crystal  symmetry  system  method  remark  result  experiment
LuGeTe₃  P3̄1m, no. 162  -  rVV10+SOC  -  computed Eg (direct) 0.667 eV  -
W2AlC  P63/mmc  -  HSE12s  -  density of states within about 0.2 eV of the Fermi energy 0.461 states/eV per atom  -
Ni₂NbCd  P4/mmm, no. 123  -  r2SCAN+rVV10  -  average volume per atom 14.2 Å³/atom  -
Ir2CuAl4  R-3m  -  PET-OMAD-S (machine-learned potential)  -  average volume per atom 14.6 Å³/atom  -
CuCoBaP₂  I4̄m2, no. 119  -  DFT-HSE06  -  average volume per atom 18.7 Å³/atom  -
LaInSe2  Pmn21  -  DFT-HSE06  -  lowest q = 0 optical phonon frequency ν_opt (minus sign if imaginary) 39.69 1/cm  -
K6O2S  P-31m  at 1.5 GPa  DFT-PBEsol  -  lowest q = 0 optical phonon frequency ν_opt (minus sign if imaginary) -25.84 1/cm  -
AlMn₂Mo  Fm3̄m, no. 225  (001) plane strained biaxially by -4.5%  DFT-PBEsol  without LO-TO splitting  ω_max(Γ) 401 1/cm  -
Ti₃Te₅Se  R3, no. 146  -  r2SCAN+D3(BJ)  -  computed band gap 0.00 eV  -
wurtzite MgS  P63mc  -  DFT-HSE06  -  average volume per atom 22.7 Å³/atom  MgS (Fm-3m): volume = 17.61 Å³/atom (diffraction)
A15 SnV₃  -  +1% (001) biaxial strain, out-of-plane dimension fixed  CHGNet 0.3.0 (machine-learned potential)  -  strain-induced change in total energy 3.601 meV atom⁻¹; average of the two in-plane principal stresses (tension taken as positive) 3.941 GPa  -
W₂ZnMo₃V₆  Immm, no. 71  -  DFT-r2SCAN  -  computed band gap 0.00 eV  -
Mg4STe3  P3m1  -  DFT-PBEsol  without LO-TO splitting  ω_max(Γ) 362 1/cm  -
Zn₂AgNi₂Ca  P3̄m1, no. 164  -  AM05  -  formation energy per atom -0.10 eV atom⁻¹  -
ScNaS2  R-3m  on the lattice of ScCuS2  HISS+SOC  -  computed Eg (direct) 3.794 eV  -
Al7P5As2  R3m  -  DFT-PBEsol  -  average volume per atom 21.1 Å³/atom  -